DFT results

[r²SCAN+rVV10] C13H9MnNO5 (Imma): mean atomic volume = 11.2 A^3/atom [observed: volume = 11.56 Å³/atom (173 K, diffraction)]
[r²SCAN] WCrIr6 (P4/mmm): mean atomic volume = 14.2 A^3/atom